DFT (r2SCAN) run on WAl₂ (Cmcm) finished: λe-ph = 0.151, electronic mean free path at T = 300 K = 12.40 nm
AK13 run on AgInCl₄ (I-4), at p = 1.5 GPa finished: direction-averaged optical dielectric constant = 2.764, mean long-wavelength refractive index = 1.663
HSE12s run on Ti2HfBi (P4/mmm), on the lattice of Ti2TaBi finished: lowest zone-centre optic mode frequency (negative when imaginary) = 110.6 cm^-1
DFT (PBEsol) run on TiWCoCu (Pmmm) finished: B0 = 220 GPa
DFT (LDA) run on Cs3PS3 (R3m), +0.75% uniaxial strain along [1-100] finished: total energy per atom referenced to zero strain = 0.081 meV/atom, uniaxial stress σ (positive in tension) = 0.155 GPa
DFT (PBEsol) run on RuRh₄Ti₅ (P4/mmm) finished: lowest zone-centre optic mode frequency (negative when imaginary) = 60.79 cm^-1
LDA (VWN) run on LaTeCl (P6₃mc) finished: average electron effective mass = 1.35 m_0
DFT (PBEsol) run on BaHOCl (P6₃mc) finished: calculated minimum vertical band gap = 4.928 eV
DFT (r2SCAN) run on V₄GaPb (P4/mmm) finished: calculated band gap = 0.0 eV
TM run on VMoSe₃Te (P3m1) finished: calculated band gap = 0.0 eV
hybrid DFT (HSE06) run on Cs₂SrF₄ (I4/mmm), -0.5% (001) biaxial strain finished: calculated band gap = 7.6 eV
DFT (PBEsol) run on Y2Ru2GeSi (P4mm), at 4 GPa (remark: without LO-TO splitting) finished: highest optical phonon frequency at Γ = 363 cm^-1
MACE-MPA-0 (machine-learned potential) run on TaW₂Ru₂ (I4/mmm) finished: formation energy per atom = 0.1 eV atom⁻¹
r2SCAN+D3(BJ) run on LaFBr₂ (P6₃/mmc), uniaxially strained by +1.5% along [11-20] finished: total energy per atom referenced to zero strain = 1.347 meV/atom, uniaxial stress σ (positive in tension) = 1.065 GPa
DFT (r2SCAN) run on RbZn2BO3Cl2 (R32), at 1.5 GPa finished: relative volume variation = -4.995 %
PET-OMat-S (machine-learned potential) run on HfNiCuIn (F-43m) finished: isotropic shear modulus μ (Hill approximation) = 50.74 GPa, Hill Young's modulus EH = 135.0 GPa, elastic stiffness constant C11 = 170.4 GPa, elastic stiffness constant C12 = 113.6 GPa, elastic stiffness constant C44 = 74.82 GPa, ν (Hill average) = 0.330
DFT (r2SCAN) run on Ta₂Ru (I4/mmm) finished: lowest zone-centre optic mode frequency (negative when imaginary) = 147.2 cm^-1, phonon resistivity ρph perpendicular to c at T = 300 K = 39.74 μΩ-cm, phonon-limited resistivity along the c axis at 300 K = 60.50 μΩ-cm, λe-ph = 1.653, electronic mean free path at T = 300 K = 3.480 nm
Stillinger-Weber (force field) run on Hg₅SeTe₄ (R3m) finished: B0 = 44 GPa
DFT (r2SCAN) run on SrMgPdGe₂ (I-4m2), +1.5% shear deformation between [100] and [001] finished: mean nearest-neighbour (NN) spacing = 2.716 Å, shortest Ge–neighbor distance in the first coordination shell = 2.509 Å, d_max from Ge to its first coordination shell = 2.664 Å
r2SCAN+D4 run on Ba₂H₃Br (P-3m1) (remark: without LO-TO splitting) finished: highest optical phonon frequency at Γ = 912 cm^-1
PET-OMat-S (machine-learned potential) run on TaMoGa (I4mm) finished: elastic stiffness constant C44 = 88.59 GPa, ν (Hill average) = 0.289, longitudinal sound velocity vl (polycrystalline) = 5.070 km/s, polycrystalline transverse sound velocity = 2.762 km/s, Debye temperature from elastic constants = 360.6 K
DFT (PBEsol) run on Nb₂MoZn (P4/mmm), uniaxially strained by -0.75% along [110] finished: lowest zone-centre optic mode frequency (negative when imaginary) = 137.7 cm^-1
EAM (force field) run on Mo₃W (Pm-3n) finished: volume = 16 A^3/atom
HISS+SOC run on PdAu₂Sn₄ (R-3m), uniaxially strained by +1% along [0001] finished: electronic density of states near the Fermi level (within about 0.2 eV) = 0.345 states/eV per atom, total energy per atom referenced to zero strain = 0.554 meV/atom, uniaxial stress σ (positive in tension) = 0.913 GPa
vdW-DF-cx run on SrRh2Zn (R-3m) finished: lowest zone-centre optic mode frequency (negative when imaginary) = 66.55 cm^-1
rVV10 run on SbSeI (C2/m) finished: volume = 34 A^3/atom; vs lab value: SbSeI (Pnma): volume = 31.15 Å³/atom (diffraction)
DFT (r2SCAN) run on YRh (P6₃/mmc) (remark: doubtful: a label or description may not fit the structure that was computed) finished: average distance from the Rh site to its 2 nearest neighbors = 2.823 Å
PET-OMat-S+D3(BJ) (machine-learned potential) run on Sr₆GeO₈ (Fm-3m) finished: isotropic shear modulus μ (Hill approximation) = 56.11 GPa, Hill Young's modulus EH = 139.8 GPa, elastic stiffness constant C11 = 176.4 GPa, elastic stiffness constant C12 = 49.33 GPa, elastic stiffness constant C44 = 51.66 GPa, ν (Hill average) = 0.246
DFT (r2SCAN) run on LaAuGa₂ (R-3m), -3% (0001) biaxial strain finished: electronic density of states near the Fermi level (within about 0.2 eV) = 0.457 states/eV per atom, Fermi-surface average of vF = 6.121 10⁵ m/s, total energy per atom referenced to zero strain = 22.91 meV/atom, average in-plane stress (tensile positive) = -5.656 GPa
DFT (PBEsol) run on BaSeWO₆ (P3) (remark: without LO-TO splitting) finished: highest optical phonon frequency at Γ = 919 cm^-1
DFT (r2SCAN) run on Ca₃CoC₄ (C2/m), -1% (100) biaxial strain finished: electronic density of states near the Fermi level (within about 0.2 eV) = 0.310 states/eV per atom, total energy per atom referenced to zero strain = 0.806 meV/atom, average in-plane stress (tensile positive) = -0.880 GPa
DFT (PBEsol) run on niobium trialuminide (P4/mmm) finished: phonon resistivity ρph perpendicular to c at T = 300 K = 12.54 μΩ-cm, phonon-limited resistivity along the c axis at 300 K = 19.36 μΩ-cm, λe-ph = 0.449, electronic mean free path at T = 300 K = 8.183 nm; vs lab value: NbAl3 (I4/mmm): resistivity = 49 μΩ cm (293 K)